Computed values

hexagonal LaBr3 in P63/m, (0001) surface, 20.0 Å film by DFT-PBEsol → calculated band gap 3.04 eV; vs measured: bulk LaBr3 (P63/m): optical gap 5.4 eV (10 K, synchrotron luminescence excitation spectra)
PtGaGe in F-43m by optB86b-vdW → calculated band gap 0.00 eV